DFT results

crystal & symmetry & case & functional & result & experiment \\
\hline
indium aluminum phosphide (In$_{6}$AlP$_{7}$) & #119 & - & DFT-LDA & computed minimum direct band gap 0.659 eV & - \\
Ba1 O6 Se2 Sr1 & R3̄ & under uniaxial strain of +0.5% in the [11̄00] direction & HSE06 hybrid DFT & computed minimum direct band gap 5.953 eV & - \\
BiSBr (bismuth thiobromide) & #11 & -1.6% biaxial strain in the (100) plane & evGW@r2SCAN & computed minimum direct band gap 3.162 eV & BiSBr (Pnma): smallest direct gap 2.25 eV (nanostructure, optical absorption) \\
MgHgTe2 & I-42d & at 3 GPa & DD-RSH-CAM & computed minimum direct band gap 2.026 eV & - \\
spinel trisilicon tetranitride & - & - & LAK & computed minimum direct band gap 4.449 eV & band gap 4.8 eV (c (cubic)) \\
Ga$_{4}$NP$_{2}$As & #121 & +3.6% shear strain between [110] and [001] & HSE06 hybrid DFT & computed minimum direct band gap 1.418 eV; elastic strain energy 6.014 meV atom⁻¹; shear component of the stress tensor 2.941 GPa & - \\
cesium strontium cadmium chloride (Cs$_{2}$SrCdCl$_{6}$) & #225 & - & HSE06 hybrid DFT & computed minimum direct band gap 5.562 eV; Voigt–Reuss–Hill shear modulus 11.53 GPa; aggregate Young's modulus Y (VRH) 30.22 GPa; elastic constant C$_{11}$ 50.48 GPa; elastic constant C$_{12}$ 14.55 GPa; elastic constant C$_{44}$ 8.51 GPa & - \\
Ba2AgO2F & R-3m & - & TASK & computed minimum direct band gap 4.082 eV & - \\